Simulation summary

ordered In0.8Ga0.2P in I-4
functional: DFT-PBEsol
atomic volume: 24 Å^3/atom

ScAlN2 in R-3m, -1.6% uniaxial strain along [11-20]
functional: WC
atomic volume: 10 Å^3/atom

VGa in Cmmm
functional: r2SCAN-L
atomic volume: 14 Å^3/atom

ZrIn2Ga in I4/mmm, P = 1 GPa
functional: r2SCAN-L
atomic volume: 21 Å^3/atom

RbFeO6Cl in P312
functional: DFT-HSE06
atomic volume: 13 Å^3/atom

ZrAu2 in I4/mmm
functional: DFT-PBEsol
atomic volume: 18 Å^3/atom

CoNiCuSn2 in P3m1, -2% (11-20) biaxial strain
functional: DFT-PBEsol
atomic volume: 15 Å^3/atom

TaNSe in C2/m
functional: DFT-r2SCAN
atomic volume: 20 Å^3/atom

Ta2NbPtS8 in Pmm2
functional: rVV10
atomic volume: 20 Å^3/atom

Fr2WOCl5 in I4mm, +1% (001) biaxial strain
functional: DFT-PBEsol
atomic volume: 30 Å^3/atom

Na6OSe2 in P-3m1
functional: DFT-PBEsol
atomic volume: 20 Å^3/atom

3R-ScCuO2, -1.2% [0001] uniaxial strain
functional: vdW-DF-cx
atomic volume: 13 Å^3/atom
observed: unstrained ScCuO2 (R-3m): volume = 12.75 Å³/atom (diffraction)

aluminum vanadate in F-43m
functional: DFT-HSE06
atomic volume: 21 Å^3/atom

Pb3Sn3S2Se4 in P-3m1, +0.75% uniaxial strain along [1-100]
functional: DFT-r2SCAN
atomic volume: 28 Å^3/atom

C15 NbCo2 in Fd-3m, +2% (001) biaxial strain
functional: DFT-r2SCAN
atomic volume: 13 Å^3/atom
observed: unstrained NbCo2 (Fd-3m): volume = 12.95 Å³/atom (diffraction)

ordered Cs1.5Rb0.5S in P-4m2
functional: MS2
atomic volume: 44 Å^3/atom